DFT results

Crystal & Space group & Case & Theory & Remark & Result & experiment \\
\hline
hexagonal CdPbS$_2$ & P-6m2, hexagonal & - & PBE+D3(BJ) & doubtful & DOS within ~0.2 eV of E$_F$ 0.216 states/eV per atom & - \\
tetragonal Ge$_2$Pt$_2$Th & P4/nmm, tetragonal & +1% equibiaxial strain in (001) & DFT (PBEsol) & - & DOS within ~0.2 eV of E$_F$ 0.400 states/eV per atom; average in-plane stress (tensile positive) 1.562 GPa & - \\
face-centered tetragonal In & - & under an applied pressure of 2 GPa & PBE+D4 & - & DOS within ~0.2 eV of E$_F$ 0.433 states/eV per atom; Fermi-surface average of v$_F$ 15.36 10⁵ m/s; orientationally averaged unscreened plasma frequency 10.98 eV; bare in-plane plasma frequency ω$_p$,ab 11.19 eV; intraband plasma energy for polarisation parallel to the c axis 10.54 eV; bulk resistivity × MFP, directional mean 6.790 10⁻¹⁶ Ω m² & In (I4/mmm) at ambient pressure: plasma energy = 10.9 eV (unrestricted Drude plus two-Lorentz fit) \\
hexagonal MoN & P6$_3$/mmc, hexagonal & -0.8% equibiaxial strain in (10-10) & DFT (PBE) & - & DOS within ~0.2 eV of E$_F$ 0.391 states/eV per atom; strain energy 3.022 meV per atom; average in-plane stress (tensile positive) -6.125 GPa & - \\
trigonal CoPtTe$_2$ & P-3m1, trigonal & - & DFT (PBEsol) & - & DOS within ~0.2 eV of E$_F$ 0.763 states/eV per atom; Fermi-surface average of v$_F$ 4.033 10⁵ m/s & - \\
PbSiAs2 & P3m1 & - & DFT (PBEsol) & - & DOS within ~0.2 eV of E$_F$ 0.286 states/eV per atom; Fermi-surface average of v$_F$ 6.766 10⁵ m/s & - \\
orthorhombic C$_3$GePb$_4$ & Amm2, orthorhombic & -3% equibiaxial strain in (010) & BLYP & - & DOS within ~0.2 eV of E$_F$ 0.263 states/eV per atom; strain energy 14.00 meV per atom; average in-plane stress (tensile positive) -3.031 GPa & - \\
AgCuAl & P3m1 & - & r2SCAN meta-GGA & - & DOS within ~0.2 eV of E$_F$ 0.281 states/eV per atom; Fermi-surface average of v$_F$ 9.786 10⁵ m/s & - \\
trigonal Au$_3$Bi$_2$ & P-3m1, trigonal & - & PBE+D3(BJ) & - & DOS within ~0.2 eV of E$_F$ 0.495 states/eV per atom & - \\
CrNbO4 & I-4m2 & +2% biaxial strain in the (001) plane & DFT (PBEsol) & - & DOS within ~0.2 eV of E$_F$ 0.117 states/eV per atom; spin polarization around the Fermi energy 67.68 %; largest atomic spin magnetic moment 2.337 μB; strain energy 10.42 meV per atom; average in-plane stress (tensile positive) 7.217 GPa & - \\
cubic CoFe$_2$Ga & Fm-3m, cubic & - & DFT-LDA & - & DOS within ~0.2 eV of E$_F$ 1.201 states/eV per atom; Fermi-surface average of v$_F$ 2.372 10⁵ m/s; spin polarization around the Fermi energy -59.38 %; largest atomic spin magnetic moment 1.948 μB & - \\
Ba2TiTe4 & I4/mmm & - & DFT (PBEsol) & doubtful & DOS within ~0.2 eV of E$_F$ 0.190 states/eV per atom & - \\
EuGa4 & I4/mmm & +1.5% biaxial strain in the (001) plane & DFT (PBE) & doubtful & DOS within ~0.2 eV of E$_F$ 0.449 states/eV per atom; spin polarization around the Fermi energy 39.59 % & - \\
CoMg & P-6m2 & - & optB86b-vdW & - & DOS within ~0.2 eV of E$_F$ 1.338 states/eV per atom; Fermi-surface average of v$_F$ 2.385 10⁵ m/s; spin polarization around the Fermi energy -64.08 %; largest atomic spin magnetic moment 1.297 μB & - \\
PdHgPb4 & I422 & +2% uniaxial strain along [001], other dimensions held & rSCAN & - & DOS within ~0.2 eV of E$_F$ 0.399 states/eV per atom & - \\
trigonal AlCCrTa & P-3m1, trigonal & under an applied pressure of 20 GPa & rSCAN & - & DOS within ~0.2 eV of E$_F$ 0.338 states/eV per atom & - \\
L12 LaPb$_3$ & Pm-3m, cubic & -2% equibiaxial strain in (001) & r2SCAN meta-GGA & - & DOS within ~0.2 eV of E$_F$ 0.617 states/eV per atom; average in-plane stress (tensile positive) -1.042 GPa & - \\
hexagonal BiF$_2$KSn$_2$ & P-6m2, hexagonal & under an applied pressure of 2 GPa & rev-vdW-DF2 & - & DOS within ~0.2 eV of E$_F$ 0.391 states/eV per atom & - \\
hexagonal CTa & P6$_3$/mmc, hexagonal & NiAs-type input structure & DFT (PBE) & - & DOS within ~0.2 eV of E$_F$ 0.418 states/eV per atom; Fermi-surface average of v$_F$ 4.705 10⁵ m/s; energy difference ΔE with respect to the P-62m phase -150.7 meV per atom & - \\
CrTaS2Se2 & P3m1 & - & DFT-LDA & - & DOS within ~0.2 eV of E$_F$ 0.509 states/eV per atom & - \\
HfSn2 & P6222 & -1.2% biaxial strain in the (0001) plane & DFT (PBE) & - & DOS within ~0.2 eV of E$_F$ 0.408 states/eV per atom; average in-plane stress (tensile positive) -2.660 GPa & - \\
WCrGe2Si2 & Amm2 & -2% biaxial strain in the (100) plane & DFT (PBE) & doubtful & DOS within ~0.2 eV of E$_F$ 0.148 states/eV per atom & - \\
tetragonal O$_6$PbRu$_2$Sn & P4/mmm, tetragonal & under an applied pressure of 4 GPa & DFT (PBEsol) & - & DOS within ~0.2 eV of E$_F$ 0.972 states/eV per atom & - \\
orthorhombic AlBNSb & Pmm2, orthorhombic & - & DFT (PBE) & - & DOS within ~0.2 eV of E$_F$ 0.285 states/eV per atom & - \\
TiMoCo4 & F-43m & - & DFT (PBE) & - & DOS within ~0.2 eV of E$_F$ 1.738 states/eV per atom & - \\
monoclinic Ti$_2$W$_3$ & C2/m, monoclinic & - & AM05 & - & DOS within ~0.2 eV of E$_F$ 1.097 states/eV per atom & - \\
PdH & Fm-3m & - & WC & - & DOS within ~0.2 eV of E$_F$ 0.235 states/eV per atom; Fermi-surface average of v$_F$ 7.700 10⁵ m/s & - \\
orthorhombic CoFe$_4$ & Fmmm, orthorhombic & shear strain of +4.5% between the [100] and [010] directions & DFT (PBEsol) & - & DOS within ~0.2 eV of E$_F$ 0.976 states/eV per atom; spin polarization around the Fermi energy 4.23 %; largest atomic spin magnetic moment 2.380 μB; strain energy 7.951 meV per atom; σ$_{shear}$ 5.388 GPa & - \\
CuSrH3 & Pm-3m & - & WC & - & DOS within ~0.2 eV of E$_F$ 0.052 states/eV per atom & - \\
trigonal S$_3$SeSnV & P3m1, trigonal & - & DFT (PBEsol) & - & DOS within ~0.2 eV of E$_F$ 0.256 states/eV per atom; spin polarization around the Fermi energy 83.20 %; largest atomic spin magnetic moment 1.082 μB & - \\
Re3B & Cmcm & - & DFT (PBE) & - & DOS within ~0.2 eV of E$_F$ 0.548 states/eV per atom & - \\
orthorhombic BiInNi$_2$ & Pmn2$_1$, orthorhombic & under uniaxial strain of +2.4% in the [010] direction & r2SCAN meta-GGA & - & DOS within ~0.2 eV of E$_F$ 0.568 states/eV per atom & - \\